We ran r²SCAN+rVV10 on WO3 in R3c and found that its mean atomic volume is 12.9 Å³ per atom. Measurements on WO3 (P21/c) find a volume of 13.24 Å³/atom (diffraction).